DFT results

SCAN predicts that Al2InSc4N7 in Cm (remark: doubtful: it includes the strain energy of another functional's geometry) has an enthalpy of formation of -1.59 eV/atom.
WC predicts that wurtzite MgTe in P63mc (remark: doubtful: it includes the strain energy of another functional's geometry) has an enthalpy of formation of -0.83 eV/atom. In the lab, it shows a formation enthalpy of -208 kJ/mol (powder, tabulated experimental enthalpy).
DFT (r2SCAN) predicts that a sheet of NbWS2Se2 in Cm (1 layer) (remark: doubtful: it includes the strain energy of another functional's geometry) has an enthalpy of formation of -0.87 eV/atom.
DFT-PBEsol gives CoB in Pnma an enthalpy of formation of -0.47 eV/atom.
DFT (LDA) predicts that ScLaAs2O8 in I-4m2 (remark: doubtful: it includes the strain energy of another functional's geometry) has an enthalpy of formation of -2.49 eV/atom.
PBE+D2 predicts that orthorhombic MgSiN2 in Pna21 (remark: doubtful: it includes the strain energy of another functional's geometry) has an enthalpy of formation of -1.29 eV/atom.
PBE+D3(BJ) gives Cd5SSe4 in Imm2 (remark: doubtful: it includes the strain energy of another functional's geometry) an enthalpy of formation of -0.57 eV/atom.
DFT (LDA) predicts that GaAl5N4As2 in P31m has an enthalpy of formation of -0.83 eV/atom.
DFT-PBEsol predicts that Ag2In2Te3Se in Fmm2 has an enthalpy of formation of -0.24 eV/atom.
DFT-PBE gives Sn2HfSiO8 in C2 an enthalpy of formation of -2.16 eV/atom.
SevenNet-l3i5 (machine-learned potential) gives NiFe7B4 in Amm2 an enthalpy of formation of -0.34 eV/atom.
PET-MAD-S 1.6 (machine-learned potential) gives Ge3Si3N8 in Pm an enthalpy of formation of -0.74 eV/atom.
PET-OMat-S (machine-learned potential) gives V2ZrCN2 in P3m1 an enthalpy of formation of -0.98 eV/atom.
optB86b-vdW gives TlSe-type TlS (remark: doubtful: it includes the strain energy of another functional's geometry) an enthalpy of formation of -0.32 eV/atom. In experiments on it, the formation enthalpy is -52.72 kJ/mol, or -0.2732 eV/atom (298 K).
vdW-DF-C09 predicts that a nanosheet of α-SnO (layer number N = 1) has an enthalpy of formation of -1.27 eV/atom.
PET-OMat-S (machine-learned potential) gives ZrBaPI in R3m an enthalpy of formation of -1.08 eV/atom.